First-principles data

Compound  Symmetry  System  Theory  Result  measured
ReSTe  F-43m  -  HISS  V/N 21.1 Å³ per atom  volume = 21.19 Å³/atom (diffraction)
Sr2CuIn3  Cm  on the lattice of Sr2AuIn3  HSE06  density of electronic states g(E) within roughly 0.2 eV on either side of the Fermi level 0.415 states/eV per atom  -